Li2SeO4 (Cmcm) / GGA-PBEsol / V/N: 10.9 A^3/atom; vs lab value: Li2SeO4 (R-3): volume 12.41 Å³/atom (diffraction)
delafossite AgAlO2 (R-3m, no. 166) / GGA-PBE / V/N: 11.4 A^3/atom; vs lab value: AgAlO2 (P63/mmc): volume 11.09 Å³/atom (diffraction)